Simulation summary

Within r2SCAN+D3, MgGa2S4 (C2/c) is found to have a volume of 20.6 Å³ per atom. Experiment gives MgGa2S4 (C2/c) a volume of 20.81 Å³/atom (diffraction).